Computed values

formula, space group, system, functional, conduction band minimum below the vacuum level [eV], experiment
LuYO3, C2, "(11-1) surface, ending in O over YO, O and 2 Y, from the bulk band edges", HSE06, 0.32, -
Zr2Ni2InSb, I-42d, "(001) surface, ending in 2 Ni over Zr2InSb, from the bulk band edges", HSE06, 3.79, -
Ag2Ga2Te3S, C2, "(11-1) surface, ending in GaTe over Te, from the bulk band edges", r2SCAN+rVV10, 4.38, -
cristobalite-type germania, P4_12_12, "(0 0 1) surface plane, top layer O, then Ge, from the bulk band edges", HSE06, 5.65, -
alpha-tin(II) sulfide, Pnma, "(1 0 1) surface plane, top layer Sn, then Sn and S, from the bulk band edges", HSE06, 3.65, "SnS (Pnma): electron affinity = 3.65 eV (single crystal, 300 K, XPS and IPES)"
Y2BiGaS6, P2_1/m, "(1 0 0) surface plane, top layer Bi, then half a layer of S and S, from the bulk band edges", r2SCAN+rVV10, 2.02, -
ZnPt3O6, Cmmm, "(0 2 1) surface plane, top layer 2 O, then O, from the bulk band edges", HSE06, 4.74, -
C7H7KO6S, P-1, "(1 0 0) surface plane, top layer H2O2, then 2 H, from the bulk band edges", HSE06, 3.02, -
ordered CdTe0.75Se0.25, R3m, "(10-116) surface plane, top layer Cd4Te3Se, then Cd4Te3Se, from the bulk band edges", r2SCAN+rVV10, 4.71, -
Sr2ZnAsP, Cmc2_1, "(1 3 0) surface plane, top layer Sr, then Zn, from the bulk band edges", HSE06, 1.84, -
Ba3SrMo4O16, P1, "(0 1 1) surface plane, top layer 2 O, then 2 O and Ba2Mo2, from the bulk band edges", r2SCAN, 2.75, -
PbIn2S4, Pnma, "(1 0 0) surface plane, top layer S, then In, from the bulk band edges", r2SCAN, 4.93, -
Sr2Ir(OH)8, P2_1/c, "(1 0 0) surface plane, top layer H (out of OH), then O, H, O (out of OH) and Sr, from the bulk band edges", r2SCAN, 3.75, -
rhombohedral boron carbide, -, "(0001) surface plane, top layer 3 B, then C, from the bulk band edges", HSE06, 3.36, -
CaBiCuSe3, P2_1/m, "(0 0 1) surface plane, top layer Se, then BiSe, from the bulk band edges", HSE06, 3.72, -
La4N2Se3, C2/c, "(1 1 0) surface plane, top layer Se, then La, from the bulk band edges", HSE06, 2.97, -
Cs2Bi2MnS5, Pnma, "(1 0 1) surface plane, top layer S, then Mn, from the bulk band edges", r2SCAN+rVV10, 2.89, -
γ-lithium iodate, -, "(0 1 0) surface plane, top layer O, then O, from the bulk band edges", r2SCAN, 3.41, -
Ca2Fe7O11, C2/m, "(110) surface, ending in Ca over FeO, from the bulk band edges", r2SCAN, 2.86, -
vanadium(V) oxyfluoride, P2_1/c, "(0 0 1) surface plane, top layer F, then O, from the bulk band edges", r2SCAN+rVV10, 6.39, -
YbAgO2, R-3m, "(01-12) surface plane, top layer O, then YbAg, from the bulk band edges", HSE06, 2.41, -
Bi2Si3O9, P6_3/m, "(10-11) surface plane, top layer SiO, then O, from the bulk band edges", HSE06, 1.40, -
KCaBe2(BO3)2F, P-31c, "(11-20) surface, ending in O over O and O, from the bulk band edges", r2SCAN, 1.90, -
Ba2Cu2Cd2S5, C2/m, "(1 0 -1) surface plane, top layer Cd, then S, from the bulk band edges", r2SCAN, 3.11, -
Ba2SrAs4, Fdd2, "(0 1 0) surface plane, top layer BaAs, then SrAs2, from the bulk band edges", r2SCAN+rVV10, 2.63, -
half-Heusler ScNiSb, -, "(1 1 0) surface plane, top layer ScNiSb, then ScNiSb, from the bulk band edges", r2SCAN, 3.61, -
C10H14N2O8P2Zn2, P2_1/c, "(2 0 -1) surface plane, top layer H (out of C2H), then O (out of CH2O2), H (out of HNO), P (out of CP), HO (out of ZnCH3O), ZnCH2 (out of ZnCH3O), C (out of CP), NO (out of HNO), CH2O (out of CH2O2), C2H, 2 C (out of C2H) and CH2O2, from the bulk band edges", HSE06, 3.49, -
InSbSe3, Pnma, "(1 0 3) surface plane, top layer Se, then Sb, Se, 2 Se, Se, InSe and Sb, from the bulk band edges", HSE06, 4.03, -
beta-tin monoselenide, -, "(0 1 0) surface plane, top layer Sn, then Se, from the bulk band edges", r2SCAN+rVV10, 4.01, "SnSe (orthorhombic (GeS-type, Pnma)): electron affinity = 4.03 eV ((100) face, photoemission plus optical absorption)"
barium copper sulfur fluoride, P4/nmm, "(1 0 0) surface plane, top layer BaCuSF, then BaCuSF, from the bulk band edges", r2SCAN, 1.22, -
Be3N2, Ia-3, "(110) surface, ending in Be2N over Be2N2, from the bulk band edges", HSE06, 1.30, -
MnSnF4, P-1, "(1 -1 1) surface plane, top layer F, then F and F, from the bulk band edges", HSE06, 2.80, -